| crystal | space group | case | theory | remark | highest-frequency Γ mode without LO–TO splitting [cm-1] | experiment |
|---|---|---|---|---|---|---|
| BaCaMgTe3 | Cmcm | (100) biaxial strain, ε = -3% | DFT-PBEsol | without LO-TO splitting | 277 | - |
| Bi2S3 | R-3c | -0.8% uniaxial strain parallel to [0001] | hybrid DFT (HSE06) | without LO-TO splitting | 300 | - |
| NiAl2 | Fm-3m | - | hybrid DFT (HSE06) | without LO-TO splitting | 315 | - |
| Ge4Si3C | Pm | (100) biaxial strain, ε = -3.6% | PET-OMat-S (machine-learned potential) | without LO-TO splitting | 570 | - |
| ZnSc2O | R3m | - | SevenNet-l3i5 (machine-learned potential) | without LO-TO splitting | 509 | - |
| In5P4Sb | Imm2 | (100) biaxial strain, ε = -1.2% | GFN1-xTB (tight binding) | without LO-TO splitting | 352 | - |
| IrGe | P4/nmm | - | DFT-PBEsol | without LO-TO splitting | 221 | - |
| Al3B2P4Sb | R3m | on the lattice of Al3B2As4Sb | DFT-PBEsol | without LO-TO splitting | 675 | - |
| HfMoSn | I4/mmm | at the lattice parameters of HfNbSn | DFT-PBEsol | without LO-TO splitting | 214 | - |
| Sn5SSe3Te | R3m | +0.75% uniaxial strain parallel to [0001] | DFT (r2SCAN) | without LO-TO splitting | 206 | - |
| Na3TeF | Pm-3m | +2.4% uniaxial strain along [111] | DFT (r2SCAN) | without LO-TO splitting | 234 | - |
| CaZr2Co2 | I4/mmm | - | hybrid DFT (HSE06) | without LO-TO splitting | 253 | - |
| Nb2GaC MAX phase | - | - | hybrid DFT (HSE06) | without LO-TO splitting | 662 | - |
| 1T-TiTe2 | P-3m1 | +1% uniaxial strain parallel to [1-100] | DFT (LDA) | without LO-TO splitting | 276 | - |
| AuSnBi | F-43m | - | DFT (r2SCAN) | without LO-TO splitting | 88 | - |
| wolframite-type MgMoO4 | - | (001) biaxial strain, ε = -2.4% | DFT (r2SCAN) | without LO-TO splitting | 925 | - |
| MoPt2Au | P4/mmm | - | DFT-PBEsol | without LO-TO splitting | 233 | - |
| HfIn3N4 | Pm-3m | -0.8% biaxial strain in the (110) plane | GFN1-xTB (tight binding) | without LO-TO splitting | 325 | - |
| Pt5Cd | C2/m | - | MACE-MPA-0 (machine-learned potential) | without LO-TO splitting | 185 | - |
| LuPb | Cmcm | at the lattice parameters of ScPb | DFT (r2SCAN) | without LO-TO splitting | 147 | - |
| ZrS2 | R-3m | (0001) biaxial strain, ε = -0.5% | r²SCAN+D3(BJ) | without LO-TO splitting | 357 | unstrained ZrS2 (P-3m1): highest zone-centre phonon 335 cm⁻¹ (Raman at room temperature) |
| ScCu4In | F-43m | - | PET-OMAD-S (machine-learned potential) | without LO-TO splitting | 300 | - |
| CuIn3As2S2 | P-4m2 | at the lattice parameters of CuIn3P2S2 | hybrid DFT (HSE06) | without LO-TO splitting | 320 | - |
| Ca3MgO4 | Cmmm | +0.8% uniaxial strain parallel to [001] | DFT-PBEsol | without LO-TO splitting | 519 | - |